Calculated properties

At the r²SCAN+U+rVV10 level, Tb2MnSbO7 in No. 74 shows a density of 7.53 g/cm3 and a decomposition energy ΔEd (compound minus competing phases) of 7 meV per atom.
At the DFT-PBE level, ScBeB in No. 189 shows a bulk modulus of 136 GPa.
At the DFT-HSE06 level, Li7N2Cl in No. 166 shows a calculated Eg of 2.50 eV.
At the DFT-r2SCAN level, AuAl in No. 62 shows a magnetic moment of 0.00 μ_B/atom.
According to DFT-r2SCAN, SrFeH8 in Ccce has a density of 3.09 g/cm3, a decomposition energy ΔEd (compound minus competing phases) of 52 meV per atom and a cohesive energy Ec of 2.72 eV/atom.
According to r²SCAN+rVV10, ZrIrTe in No. 129 has a calculated Eg of 0.00 eV.
At the r²SCAN+U level, Cr2OF3 in No. 5 shows a cell volume per atom of 11.6 Å³ per atom.
At the DFT-r2SCAN level, Na4Pd9Sn3 in No. 221 shows a formation energy of -0.32 eV/atom.
At the DFT-r2SCAN level, CaLu3Au4 in No. 229 shows a cell volume per atom of 21.8 Å³ per atom.
According to r²SCAN+U fit to orders, Ni2Mn3F10 in C2/m (transition: Curie) has a Weiss temperature θ from a fit to spin-configuration energies of -98 K, a magnon band width W_mag (fit to spin configurations) of 37 meV and a spin-wave stiffness D from energy mapping of 54 meV Å².
At the DFT-r2SCAN level, GdPd8Bi in No. 83 shows a density of 11.97 g/cm3, a decomposition energy ΔEd (compound minus competing phases) of 34 meV per atom, a cohesive energy Ec of 4.33 eV/atom and a Fermi-level density of states of 0.44 per eV per atom.
At the DFT-HSE06 level, SrMn2O4 in No. 40 shows an electronic band gap at the HSE06 level of 2.86 eV.
At the DFT-r2SCAN level, Mn2Fe2SiP in No. 174 shows a maximum atomic magnetic moment μ_max of 3.12 μB, a volume magnetization μ0M of 1.53 T, a magnitude of the spin polarisation of the Fermi-level density of states of 41 % and a ferromagnetic stabilization energy relative to the lowest competing magnetic order of 82 meV per magnetic atom.
According to a test of r²SCAN+rVV10's magnetic order (no splitting calculated), LiFeScS3 in No. 12 has a mean AM spin splitting at the HSE06 level of 0.000 eV.
At the DFT-PBE level, Ba3NiTa2O9 in No. 164 shows a cell volume per atom of 13.8 Å³ per atom. In experiments on Ba3NiTa2O9 (P-3m1), the volume is 13.53 Å³/atom (diffraction).
According to DFT-HSE06, TaRhSn in No. 216 has a calculated Eg of 1.62 eV.